{"formula": "LiI(110) surface", "sg": "Fm3̄m", "case": "slab thickness = 4.3 Å", "expt.": "bulk LiI (Fm-3m): band gap 5.9 eV", "xc": "HSE06@PBE", "computed energy gap [eV]": 4.79}
{"formula": "hexagonal Mg2Ni", "sg": "P6222", "xc": "r2SCAN meta-GGA", "computed energy gap [eV]": 0.00}
{"formula": "AgTcO4", "sg": "I41/a", "case": "(001) surface, 11.1 Å film", "xc": "r2SCAN meta-GGA", "computed energy gap [eV]": 1.25}
{"formula": "3R-MoSSe", "case": "ultrathin sheet, layer count 2", "expt.": "MoSSe (P3m1): band gap 1.96 eV (film, 1 layer, 13 K, scanning tunnelling spectroscopy)", "xc": "HSE06 hybrid DFT", "computed energy gap [eV]": 1.43}
{"formula": "layered LiCoO₂(112̄0) surface", "case": "slab thickness = 4.2 Å", "xc": "LAK", "computed energy gap [eV]": 0.00}
{"formula": "YScIn₂N₄", "sg": "R3̄m", "xc": "HSEsol", "computed energy gap [eV]": 3.03}
{"formula": "AlIn3N4", "sg": "P-43m", "xc": "DFT (PBEsol)", "computed energy gap [eV]": 0.49}
{"formula": "PbSn₂Se₃(112̄0) surface", "sg": "P3̄m1", "case": "slab thickness = 4.2 Å", "xc": "HSE06 hybrid DFT", "computed energy gap [eV]": 1.76}
{"formula": "Ti₂ZnSi(110) surface", "sg": "Pmmm", "case": "slab thickness = 8.9 Å", "xc": "DFT-LDA", "computed energy gap [eV]": 0.00}
{"formula": "CsTlSnCl₆", "sg": "F4̄3m", "xc": "WC", "computed energy gap [eV]": 2.42}
{"formula": "Lu₂Si₃N₄O₃(100) surface", "sg": "P4̄2₁m", "case": "slab thickness = 11.4 Å", "xc": "HSE06@PBE", "computed energy gap [eV]": 2.70}
{"formula": "InScTe3", "sg": "Cm", "xc": "PBE+D3(BJ)", "computed energy gap [eV]": 0.00}